NaLiSe (space group Pnma) / HSE06 hybrid DFT / calculated band gap 3.55 eV
La6AlSi2 (space group Immm) / r2SCAN meta-GGA / volume 30.7 Å³/atom
Sr<sub>4</sub>Zr<sub>4</sub>O<sub>11</sub> (space group Pm), Ga<sub>i</sub> center / r2SCAN meta-GGA / binding energy of one added Ga atom -3.35 eV / volume that one added Ga atom takes up 12.5 Å³ / change of the cell's net moment with one Ga atom added 1 μB
Y<sub>5</sub>Ge<sub>6</sub> (space group Cmmm) / r2SCAN meta-GGA / volume 22.3 Å³/atom
CuGa<sub>3</sub>As<sub>2</sub>Te<sub>2</sub> (space group P-4m2), V<sub>Ga</sub><sup>0</sup> center / r2SCAN meta-GGA / change of the net moment by a vacancy 0.00 μB
ScIn<sub>2</sub>Te<sub>4</sub> (space group R-3m) / r2SCAN+rVV10 / exfoliation energy 19.6 meV/Å² / exfoliation energy without the dispersion term 6.55 meV/Å²
ScHf<sub>4</sub>NbSi<sub>4</sub> (space group P4/m) / r2SCAN meta-GGA / largest atomic moment 0.15 μB / magnetisation 0.05 T / size of the spin polarisation at Fermi level 6 %
cadmium ferrite (CdFe<sub>2</sub>O<sub>4</sub>), (100) facet / r2SCAN+U+rVV10 (remark: may be polar) / surface energy 1.59 J/m2
kagome-staircase nickel orthovanadate / HSE06 hybrid DFT / calculated band gap 4.04 eV; vs expt.: band gap 2.35 eV (Kagome staircase, commensurate antiferromagnetic state, single crystal, 1.6 K, optical absorption)
BeCN<sub>2</sub> (space group I-4m2) / an optimally tuned hybrid / calculated band gap 6.27 eV
PbF2 (space group Fm-3m) / r2SCAN+rVV10 / volume 17.1 Å³/atom; vs expt.: volume 17.38 Å³/atom (diffraction)
Zn<sub>2</sub>AlO<sub>2</sub>N (space group Cmc2<sub>1</sub>) / the study of doping limits (r2SCAN, against HSE06's band edges) / n-type doping limit below the conduction-band bottom 0.30 eV / p-type doping limit above the valence-band top 1.92 eV / lower doping limit 0.30 eV
Ag8Bi7IrF32 (space group C2/m), no spin / r2SCAN0 / calculated band gap 4.20 eV
(221)-oriented LaNi<sub>4</sub>Si surface (space group Cmmm), ISPIN = 1 / r2SCAN meta-GGA / surface energy 1.72 J/m2
Ca7CdNb16O32 (space group Cm) / r2SCANh / volume 12.5 Å³/atom
MnAl<sub>5</sub> (space group P-62m) / r2SCAN meta-GGA / formation energy -0.09 eV/atom
(001)-oriented Pd<sub>3</sub>AuPb<sub>2</sub>Bi<sub>2</sub> surface (space group Cm) / the study of adsorption in the RPA (on RPBE's orbitals and structures) / energy of CO on one atom less that at its best other site, in the RPA -0.22 eV / energy of H on one atom less that at its best other site, in the RPA 0.12 eV
(10-14)-oriented YZrN<sub>2</sub> surface (space group R-3m) / RPBE / adsorption energy of H by RPBE 0.03 eV / adsorption energy of OH by RPBE -1.307 eV / adsorption energy of H less that of OH by RPBE 1.34 eV
(10-12)-oriented BaAgAs surface (space group P6<sub>3</sub>/mmc) / r2SCAN meta-GGA / ionization energy 3.18 eV
Nb<sub>2</sub>IrTe<sub>6</sub> (space group P-31m), ISPIN = 1 / r2SCAN+rVV10 / volume 27.4 Å³/atom
HfMoN<sub>2</sub> (space group P6<sub>3</sub>/mmc) / HSE06 hybrid DFT / density 11.52 g/cm³ / energy above competing phases 432 meV/atom
(112)-oriented MoMn<sub>2</sub>B<sub>4</sub> surface (space group Immm) / r2SCAN meta-GGA / work function 4.75 eV
(010)-oriented VNiAl surface (space group Cmcm) / BEEF-vdW, on RPBE's structures / adsorption energy of H by BEEF-vdW -0.18 eV / adsorption energy of OH by BEEF-vdW -0.69 eV / adsorption energy of H less that of OH by BEEF-vdW 0.52 eV
Y<sub>4</sub>CdS<sub>2</sub> (space group Cmcm) / r2SCAN meta-GGA / volume 25.1 Å³/atom